Calculated properties

Ru5Rh (Pmm2, #25) was studied in PET-OMat-S (machine-learned potential), where its volume equals 13.8 Å^3/atom. In3GaSe4 (P3m1, #156) (+0.5% biaxial strain parallel to (0001)) was studied in LDA (remark: doubtful: the gap is so narrow that the bands may be crossed or inverted), where its computed E_g^dir equals 0.058 eV. In the lab, Cs2MnS2 (Ibam) shows a volume of 33.54 Å³/atom (diffraction). Within MACE-MPA-0 (machine-learned potential), Cs2MnS2 (Ibam) is found to have a volume of 34.2 Å^3/atom. Within PBE, Ru5Ni (P-3m1, #164) is found to have a computed E_g of 0.00 eV. Within r2SCAN, In2FeNiO6 (C2/c, #15) is found to have a maximum spin magnetic moment on a single atom of 3.950 μ_B. Within PBEsol, SnGe2N4 (Imma) (-2% biaxial strain in the (001) plane) (remark: doubtful) is found to have a hole eff. mass (directional harmonic avg.) of 1.161 m_e. WReS4 (P-6m2, #187) was studied in PBE (remark: doubtful: it includes the strain energy of another functional's geometry), where its ΔE_f equals -0.57 eV atom⁻¹. SnSi3 (R3m, #160) (-1.5% uniaxial deformation along [0001]) was studied in GFN1-xTB (tight binding), where its volume equals 24.0 Å^3/atom. La2YAl3O9 (P-3m1, #164) was studied in r2SCAN+D3(BJ)-ATM, where its elastic tensor component C13 equals 104.6 GPa, its elastic tensor component C33 equals 443.5 GPa, its elastic tensor component C44 equals 130.1 GPa, its Poisson's ratio (Voigt–Reuss–Hill average) equals 0.227, its aggregate compressional wave velocity V_P equals 8.137 km/s and its polycrystalline transverse sound velocity equals 4.836 km/s. C15 CaRh2 (at a pressure of 7.5 GPa) was studied in PET-OMat-S (machine-learned potential) (remark: without LO-TO splitting), where its highest optical phonon frequency at Γ equals 286 cm-1. In2B5P2Sb5 (Cm) was studied in PBE+D4, where its volume equals 18.9 Å^3/atom. Within PBEsol, dolomite-type CdMgC2O6 (R-3) (remark: without LO-TO splitting) is found to have a highest optical phonon frequency at Γ of 1422 cm-1.